Al$_{3}$SbAs$_{2}$ (I$\bar{4}$m2, no. 119) | PW91 | volume: 25.5 Å³ per atom
Sr$_{2}$ZrRuO$_{6}$ (I4/m, no. 87), -2% biaxial strain in the (001) plane | PBEsol | density of states within about 0.2 eV of the Fermi level: 0.260 states/eV per atom | spin polarisation near the Fermi level: -93.43 % | largest spin moment on one atom: 1.041 μB | energy relative to the unstrained cell: 11.21 meV/atom | mean in-plane stress, positive in tension: -6.900 GPa
tetragonal MoSi$_{2}$, +0.8% uniaxial strain along [110] | PBE | volume: 13.7 Å³ per atom [expt.: unstrained MoSi2 (I4/mmm): volume 13.42 Å³/atom (diffraction)]
Ag$_{2}$CuSn (P3m1, no. 156), at 2.5 GPa | PET-OMAD-S (machine-learned potential) | volume: 17.0 Å³ per atom
Ba3Ag2 (R-3), +1% uniaxial strain along [11-20] | MACE-MPA-0 (machine-learned potential) | volume: 41.8 Å³ per atom
ZrSiC$_{2}$ (R3m, no. 160) | LAK | calculated band gap: 1.06 eV
Cu2O (Pn-3m) | PBE+U | hole mass (harmonic mean over directions): 0.667 m_e | shear modulus (Hill average): 7.82 GPa | Young's modulus (Hill average): 22.84 GPa | elastic constant C11: 104.9 GPa | elastic constant C12: 92.89 GPa [expt.: hole mass 0.7 m_e, shear modulus 10.3 GPa (single crystal, ultrasonic), Young's modulus 30.12 GPa, C11 121 GPa, C12 105 GPa]
TiSn2SiO8 (P-1) | MS2 | calculated smallest direct gap: 2.573 eV
Cd$_{3}$SnTe$_{4}$ (R3m, no. 160), on the lattice of SnGe3Te4 | PBEsol (remark: without LO-TO splitting) | highest zone-center phonon frequency: 126 cm⁻¹
InAl3O6 (R-3), R3 order with 12% unlike pairs | PBEsol | formation energy: -2.69 eV per atom
Sn$_{2}$GeSiO$_{8}$ (Cmmm, no. 65) | r2SCAN (remark: doubtful: it includes the strain energy of another functional's geometry) | formation energy: -2.05 eV per atom
NbV (Cmmm, no. 65) | PBE | density: 7.514 g/cm³ | mean distance to the nearest neighbour: 2.671 Å | lattice constant a: 3.210 Å | lattice constant b: 4.639 Å | lattice constant c: 4.270 Å | mean distance from the Nb site to its 8 nearest neighbours: 2.746 Å
Co$_{2}$HfV$_{2}$ (I4/mmm, no. 139) | PBE | formation energy: 0.06 eV per atom
Hf$_{2}$SiN$_{4}$ (I$\bar{4}$2d, no. 122) | PET-OMAD-S+D3(BJ) (machine-learned potential) | bulk modulus: 197 GPa
cubic CdHfO$_{3}$ | r2SCAN (remark: doubtful) | volume: 13.4 Å³ per atom
vacancy-ordered double perovskite Rb$_{2}$SnBr$_{6}$ (Fm$\bar{3}$m, no. 225) | LDA | calculated band gap: 0.51 eV
CdGeTe$_{2}$ (I4/mcm, no. 140) | rev-vdW-DF2 | formation energy: 0.01 eV per atom
TaNbO$_{5}$ (Pmm2, no. 25), +2% biaxial strain in the (100) plane, other dimensions held | PBE | mean distance to the nearest neighbour: 1.887 Å | shortest distance from Nb to its first shell of neighbours: 1.783 Å | longest distance from Nb to its first shell of neighbours: 2.282 Å
Fe3CoB4 (Imm2), +0.5% uniaxial strain along [100] | PBE | lattice constant a: 2.939 Å | lattice constant b: 2.937 Å | lattice constant c: 14.83 Å | density: 6.997 g/cm³ | mean distance to the nearest neighbour: 1.963 Å | shortest distance from B to its first shell of neighbours: 1.798 Å
Ni3Cu3Sn2 (R3m), at 6 GPa | r2SCAN | lattice constant a: 4.162 Å | lattice constant c: 20.48 Å | density: 9.796 g/cm³ | mean distance to the nearest neighbour: 2.528 Å | shortest distance from Cu to its first shell of neighbours: 2.514 Å | longest distance from Cu to its first shell of neighbours: 2.971 Å
Fe (Im-3m), started as bcc | LDA | elastic constant C12: 200.6 GPa | elastic constant C44: 153.4 GPa | largest spin moment on one atom: 1.917 μB [expt.: C12 141 GPa (α, bcc, single crystal, 298 K), C44 116 GPa (α, 298 K), ordered moment 2.18 μB (for Fe, spin moment, 3d plus 4s, neutron diffraction)]
MnFe$_{2}$Co$_{2}$Ni$_{7}$ (Pmmm, no. 47), -3% biaxial strain in the (001) plane | PBE | net magnetic moment: 1.33 μB per atom
Pt$_{5}$Se$_{4}$ (P2$_{1}$/c, no. 14) | TPSS (remark: doubtful: it includes the strain energy of another functional's geometry) | formation energy: -0.22 eV per atom [expt.: formation enthalpy -265.4 kJ/mol (298 K)]
Sr$_{2}$Cu$_{3}$O$_{5}$ (Immm, no. 71), -2% biaxial strain in the (100) plane | PBEsol | longest distance from Sr to its first shell of neighbours: 2.704 Å | strain normal to the (100) plane: 1.967 %
InAlN2 (Pmmn), on the lattice of ScAlN2 | PBEsol | calculated band gap: 2.21 eV [expt.: Al0.5In0.5N (alloy, wurtzite, P63mc): optical gap 2.56 eV (film, sputtered on sapphire, degenerate n-type 10^20-10^21 cm-3, Burstein-Moss shifted)]
CaMgOS (Cm, no. 8) | PBE (remark: doubtful: it includes the strain energy of another functional's geometry) | energy relative to the R3m order: -50.16 meV/atom
Na$_{2}$TaNbO$_{6}$ (R$\bar{3}$, no. 148) | MACE-MPA-0+D3(BJ) (machine-learned potential) | elastic constant C11: 264.4 GPa | elastic constant C12: 84.65 GPa | elastic constant C13: 87.17 GPa | elastic constant C33: 235.2 GPa | elastic constant C44: -0.15 GPa
rhombohedral CrBr$_{3}$, -1% uniaxial strain along [1-100] | rev-vdW-DF2 | lattice constant a: 6.278 Å | lattice constant c: 18.25 Å | density: 4.636 g/cm³ | mean distance to the nearest neighbour: 2.499 Å | shortest distance from Br to its first shell of neighbours: 2.498 Å | longest distance from Br to its first shell of neighbours: 2.506 Å [expt.: unstrained CrBr3 (BiI3 type, rhombohedral, R-3): a = 6.26, c = 18.2 Å (hexagonal axes); unstrained CrBr3 (R-3): density 4.63 g/cm³]
ordered Ge$_{0.25}$Si$_{0.75}$O$_{2}$ (C2, no. 5), at 12 GPa | SevenNet-l3i5 (machine-learned potential) (remark: without LO-TO splitting) | highest zone-center phonon frequency: 1096 cm⁻¹
InAl5P2As4 (Pmm2), -2.4% biaxial strain in the (010) plane | HSE06@PBE | calculated smallest direct gap: 1.638 eV
Bi$_{2}$InSb$_{3}$Te$_{9}$, 2D slab | PBE+D3(BJ) (remark: doubtful) | ionization potential: 5.00 eV
L11 NiCu (R-3m) | PBEsol (remark: doubtful) | net magnetic moment: 0.09 μB per atom